Crystal; Symmetry; Case; Theory; Remark; Result; observed
Ca4PBiO; No. 107; -; PET-MAD-S 1.6 (machine-learned potential); -; volume per atom 24.3 Å³/atom; -
ordered Ga0.5Al0.5N; No. 156; +1% biaxial strain in the (0001) plane, other dimensions held; revTPSS; doubtful: it includes the strain energy of another functional's geometry; strain energy E_s 0.479 meV per atom; -
LiFeP; No. 129; -; rSCAN; -; density of states N(E) averaged over approximately E_F ± 0.2 eV 0.483 states/eV per atom; -
Cr2S3 (chromium sesquisulfide); No. 148; on the lattice of Cr2Se3; r2SCAN meta-GGA; -; maximum site-projected spin moment 2.952 μ_B; unstrained Cr2S3 (β, R-3): ordered moment 1.36 μB (for Cr, 4.2 K, Cr II site)
ordered CuIn0.25Ga0.75O2; No. 164; -; vdW-DF-cx; -; electron effective mass m* 0.45 m0; -
HfSi6C4Ge3; R3m; -; MACE-MPA-0 (machine-learned potential); -; ΔE_f 0.05 eV/atom; -
MoAlGe; P3212; +1.2% biaxial strain in the (0001) plane; CHGNet 0.3.0 (machine-learned potential); -; "strain energy E_s 1.716 meV per atom; mean in-plane stress σ_∥ (positive = tensile) 1.534 GPa"; -
NaY2ScS4; No. 12; -; DFT (PBE); -; "a-axis lattice constant 12.76 Å; b lattice parameter 3.872 Å; lattice constant c 6.763 Å; mass density 3.780 g cm⁻³; mean nearest-neighbour (NN) spacing 2.698 Å; lattice angle β of the conventional cell 100.6 °"; -
PbAl2TiO6; No. 121; -; DFT (PBE); -; electron effective mass m* 1.53 m0; -
Ga4I7; No. 166; on the lattice of Ga4Br7; r2SCAN meta-GGA; -; reciprocal of the direction-averaged inverse hole effective mass 0.722 m0; -
ordered HgS0.5Se0.5; No. 8; +1.6% biaxial strain in the (010) plane; PET-OMAD-S (machine-learned potential); -; "strain energy E_s 3.125 meV per atom; mean in-plane stress σ_∥ (positive = tensile) 1.142 GPa"; -
CoNiGeSi; No. 25; -2.25% uniaxial strain along [100]; DFT (PBEsol); -; "longest Ge bond length in the first coordination shell 2.864 Å; average strain perpendicular to the loading direction 0.860 %"; -
NbNiCuAl; No. 99; -; PET-OMat-S (machine-learned potential); -; "G_VRH 67.30 GPa; VRH-averaged elastic modulus E 176.9 GPa; single-crystal elastic constant C11 216.0 GPa; single-crystal elastic constant C12 125.4 GPa; single-crystal elastic constant C13 136.8 GPa; single-crystal elastic constant C33 199.9 GPa"; -
CuTaS3; No. 62; -; r2SCAN0; doubtful: the step to a band edge, which was taken from another method's bands, may not hold here; calculated E_g^dir 2.006 eV; optical gap 1.0 eV (roughly, at an unstated temperature, by diffuse reflectance, on a powder)
SbYS3; No. 161; at 0.5 GPa; DFT-LDA; -; calculated E_gap 1.22 eV; -
ScTaO4 (scandium tantalate); No. 119; -; DFT (PBEsol); -; ΔE_f -3.27 eV/atom; -
wurtzite zinc oxide; No. 186; -; DFT (PBE); doubtful; low-frequency dielectric constant 11.0; static permittivity 8.2 (hexagonal)
spinel cadmium gallate; No. 227; -; MACE-MPA-0+D3(BJ) (machine-learned potential); -; volume per atom 11.6 Å³/atom; -
GdPt2AgZn2; No. 44; +2.4% biaxial strain in the (001) plane; DFT (PBE); -; calculated E_gap 0.00 eV; -
Sc2Mn2N3Cl3; No. 187; -; r2SCAN meta-GGA; -; "density of states N(E) averaged over approximately E_F ± 0.2 eV 0.139 states/eV per atom; spin polarization ratio near the Fermi energy 39.55 %; maximum site-projected spin moment 3.751 μ_B"; -
SiPdGe; No. 129; -; DFT (PBE); -; volume per atom 16.6 Å³/atom; -
ordered Mg0.5Hg0.5S; No. 160; +1.5% biaxial strain in the (0001) plane; vdW-DF-cx; without LO-TO splitting; highest phonon wavenumber at q = 0 (without LO–TO splitting) 331 cm-1; -
InBN2; No. 156; -; PW91; doubtful: it includes the strain energy of another functional's geometry; ΔE_f 0.17 eV/atom; -
Ti3Ni3Ge2Si; No. 174; -; r2SCAN meta-GGA; -; calculated E_gap 0.00 eV; -
WNbCo6; No. 123; +3.6% biaxial strain in the (001) plane; revTPSS; -; density of states N(E) averaged over approximately E_F ± 0.2 eV 0.989 states/eV per atom; -
Hf2Zr4CB5; No. 156; -2% uniaxial strain along [0001]; DFT (PBEsol); -; "a-axis lattice constant 3.403 Å; lattice constant c 16.47 Å; mass density 7.919 g cm⁻³; mean nearest-neighbour (NN) spacing 2.379 Å; minimum distance from Hf to its nearest neighbors 2.330 Å; longest Hf bond length in the first coordination shell 2.435 Å"; -
TiReS4; No. 187; on the lattice of WReS4; r2SCAN+D3(BJ); -; "density of states N(E) averaged over approximately E_F ± 0.2 eV 0.495 states/eV per atom; spin polarization ratio near the Fermi energy 56.94 %; maximum site-projected spin moment 0.428 μ_B"; -
GaSc3O6; No. 146; +0.5% biaxial strain in the (0001) plane; GW (G₀W₀@PBE); -; calculated E_gap 6.38 eV; -
Lu2In3Zn3; No. 25; -; DFT (PBE); -; volume per atom 21.1 Å³/atom; -
rock-salt silver chloride; -; -1.6% uniaxial strain along [001]; GLLB-SC; -; calculated E_g^dir 4.108 eV; unstrained AgCl (Fm-3m): smallest direct gap 5.15 eV
AlB2N2P; No. 8; +0.5% biaxial strain in the (001) plane; r2SCAN+D3(BJ); -; "strain energy E_s 0.384 meV per atom; mean in-plane stress σ_∥ (positive = tensile) 1.127 GPa"; -
YScInN3; No. 44; -; HSE06 hybrid DFT; -; calculated E_gap 2.27 eV; -